Computed values

At the r2SCAN meta-GGA level, rhombohedral Na₃TbTl₄ [R3m] shows a formation energy per atom of -0.20 eV atom⁻¹. According to r2SCAN meta-GGA, tetragonal GeHf₂ [I4/mcm] has a cell volume per atom of 19.2 Å³ per atom. According to r²SCAN+rVV10, LiScSe2 [I41/amd] has a formation energy per atom of -1.80 eV atom⁻¹. At the r²SCAN, from the optical spectrum level, Ca6Ni2Si [P-3m1] shows an ω_p,intra of 4.29 eV. According to r²SCAN+rVV10, tetragonal Bi₂Pt₄Si [P4/nmm] has a formation energy per atom of -0.42 eV atom⁻¹. According to r²SCAN+rVV10, Sr2H2IBr [P4/nmm] has a maximum Brillouin figure of merit n⁷p²/(ρv) of 417.4 10⁻⁹ m² s/kg, a mean refractive index change per unit pressure of 34.07 10⁻³ per GPa, a stress-optical constant C_max of 18.17 per TPa and a maximum acousto-optical figure of merit n⁶p²/(ρv³) for longitudinal sound waves of 83.1 10⁻¹⁵ s³/kg. According to HSE06 hybrid DFT, RbVB2O6 [Pmn21] has a computed band-gap energy of 3.92 eV. At the DFT (PBEsol) level, tetragonal Cd₃Pt [I4/mmm] shows a λ⟨ω²⟩ of 35 meV² and an ω_log of 8.7 meV. According to HSE06 with spin-orbit coupling, rhombohedral Au₃Cs₂P₂Rb [R-3m] has a ΔE_g (smallest vertical gap minus band gap, HSE06 with SOC) of 0.13 eV and a decrease in the HSE06 bandgap on including SOC of 0.11 eV. According to r2SCAN meta-GGA, tetragonal BaCN₂ [I4/mcm] (remark: without LO-TO splitting) has a highest Γ-point phonon frequency of 2001 1/cm. Measurements on BaCN2 (I4/mcm) find a highest zone-centre phonon of 1960 cm⁻¹ (tetragonal, powder, FT-IR). According to r2SCAN meta-GGA, monoclinic O₂Ti [P2₁/c] has a static k value of 181.1. Measurements on O2Ti (rutile, P42/mnm) find a static permittivity of 100 (static). According to r2SCAN meta-GGA, rhombohedral InMo₂O₈Rb [R-3] has a D_calc of 4.30 g cm⁻³ and a cohesive energy (E_coh) of 5.22 eV atom⁻¹. According to r²SCAN+rVV10, trigonal Bi₂CaMn₂ [P-3m1] has an effective mass of electrons of 0.95 m₀. At the r²SCAN+rVV10 level, IrSnAs [Pmn21] shows a magnetic moment per atom of 0.00 μ_B/atom. According to rev-vdW-DF2, tetragonal AsBr₅Cl₄ [I-4] has a formation energy per atom of -0.22 eV atom⁻¹. At the DFT (PBEsol) level, Na20Sr6Pt3 [P-3] shows a magnetic moment per atom of 0.00 μ_B/atom. According to a learned potential, Reuss's bound at 300 K, on a structure that the potential relaxed and DFT didn't, rhombohedral BiLi₃Te₃ [R-3] has a MLFF Reuss bound on the bulk modulus at T = 300 K of 25.4 GPa. According to r²SCAN+rVV10, monoclinic O₈SeTe₃ [P2₁] (remark: without LO-TO splitting) has a highest Γ-point phonon frequency of 889 1/cm. According to r²SCAN+rVV10, triclinic F₈Hg₃O₂Ta₂ [P1] has a magnetic moment per atom of 0.00 μ_B/atom. At the DFT (PBEsol) level, KYGe4 [R-3m] shows a cell volume per atom of 24.8 Å³ per atom. According to r2SCAN meta-GGA, tetragonal BBa₂F₂LiO₃ [P-42₁m] has a magnetic moment per atom of 0.00 μ_B/atom. At the rev-vdW-DF2 level, rhombohedral BaMg₄Sb₂Te₂ [R-3m] shows a formation energy per atom of -0.79 eV atom⁻¹. According to r2SCAN meta-GGA, hexagonal AuSnY [P6₃mc] has a spin polarization of the current (negative for minority spin) of 0.0 %, a minimum plasma frequency over all directions of 1.01 eV, a maximum directional plasma frequency ω_p,max of 1.75 eV, an electron mean free path–resistivity product λρ_0 of 115.8 10⁻¹⁶ Ω m², a minimum ρλ over the transport axes of 97.3 10⁻¹⁶ Ω m² and a (ρλ)_max (worst axis) of 187.4 10⁻¹⁶ Ω m². According to r²SCAN+rVV10, tetragonal C₂IrY₂ [I4/mmm] has a D_calc of 8.03 g cm⁻³, an energy above the convex hull of competing phases of 139 meV atom⁻¹, a cohesive energy (E_coh) of 6.81 eV atom⁻¹ and a density of states at the Fermi level of 0.57 per eV per atom. At the r²SCAN+rVV10 level, trigonal BrGeI [P3m1] shows an electron effective mass for density of states calculations of 0.45 m₀, an electron effective mass in the lightest direction of 0.28 m₀, a m*_e along the heaviest axis of 1.44 m₀, an interband spacing to the next-higher band at the electron band edge of 0.74 eV, a hole DOS mass of 6.50 m₀ and a hole effective mass in the lightest direction of 1.25 m₀. According to G0W0 from r²SCAN, hexagonal AlO₃Rh [P6₃/mmc] has a lowest direct r2SCAN+G0W0 bandgap of 3.56 eV and a lowest direct bandgap relative to the fundamental bandgap (one-shot GW from r2SCAN) of 0.07 eV. At the r²SCAN+rVV10 level, rhombohedral Ni₂RbSe₃ [R-3m] shows a cell volume per atom of 23.4 Å³ per atom. At the a learned potential, quasi-harmonic to first order, on a structure that the potential relaxed and DFT didn't level, orthorhombic FeLi₃O₄ [Cmmm] shows an average linear thermal expansion coefficient at 300 K (machine-learning potential) of 20.3 ppm/°C, an average Grüneisen parameter at 300 K from a machine-learning potential of 1.67, a (∂P/∂T)_V at 300 K from a machine-learned interatomic potential of 6.31 MPa/K, a MLIP-predicted coefficient of thermal expansion α_a at 300 K of 29.1 ppm/°C, an α_b (300 K, MLIP) of 16.5 ppm/°C and an axial thermal expansivity (1/c)(dc/dT) at 300 K from an ML potential of 15.3 ppm/°C. At the r2SCAN meta-GGA level, K2VOF5 [I4mm] shows a cell volume per atom of 15.3 Å³ per atom. According to r²SCAN+rVV10, orthorhombic IOSc [Pmmn] has a cell volume per atom of 22.9 Å³ per atom. At the r2SCAN meta-GGA level, cubic perovskite KO₃Pa shows an ion-clamped dielectric constant of 4.11. According to r²SCAN+rVV10, averaged at 300 K, KBaSb [P63/mmc] has an average hole effective mass of 0.23 m₀.